Computed values

normal spinel dimagnesium titanate in Fd-3m was studied in DD-r²SCANH, where its computed Eg equals 7.86 eV.
CdCN2 in R3m was studied in r²SCAN+rVV10, where its computed Eg equals 2.36 eV.
cubic indium(I) tetrafluoroborate in F-43m was studied in HSE06, where its computed Eg equals 5.47 eV.
rhombohedral ScSiTe3 in R-3 was studied in HSE06, where its computed Eg equals 1.32 eV.
triclinic Li11Ni4Te3O19 in P1 was studied in r²SCAN+U, where its computed Eg equals 1.14 eV.
orthorhombic BaFe4S5 in Imma was studied in r²SCAN+rVV10, where its computed Eg equals 0.47 eV.
Within PBE, hexagonal MgAl2B6 in P6/mmm (spin-restricted) is found to have a computed Eg of 0.00 eV.
Within HSE06, monoclinic Cs4PdSn4 in C2/c is found to have a computed Eg of 1.06 eV.
rhombohedral Na2TiMoO6 in R3 was studied in r²SCAN, where its computed Eg equals 2.51 eV.
Within DD-r²SCANH with spin-orbit coupling, rhombohedral Ba2BiNbO6 in R-3 is found to have a computed Eg of 3.23 eV. When Ba2BiNbO6 (double perovskite, R-3) is measured, the band gap is 2.8 eV (film, 300 K, UV-vis-NIR absorption).
Within r²SCAN+rVV10, CaEr2Se4 in P2/m (remark: 4f levels left out) is found to have a computed Eg of 1.47 eV.
Within r²SCANh, Sr2CuReO6 in I4/m is found to have a computed Eg of 0.88 eV.
Within r²SCANh, tetragonal NaInSe2 in I-42d is found to have a computed Eg of 2.51 eV.
triclinic CrO(SO4) in P-1 was studied in r²SCAN+U, where its computed Eg equals 0.52 eV.
Within HSE06, tetragonal Tl2HgHfS4 in I-42m is found to have a computed Eg of 1.98 eV.
Within HSE06, tetragonal ordered Ba0.5Ca0.5MoO4 in I-4 is found to have a computed Eg of 5.33 eV.